DFT results

Formula; Space group; Theory; Remark; Highest Γ-point phonon frequency [1/cm]; expt.
wurtzite indium antimonide; P63mc; r2SCAN; without LO-TO splitting; 176; InSb (F-43m): highest zone-centre phonon = 184.8 cm⁻¹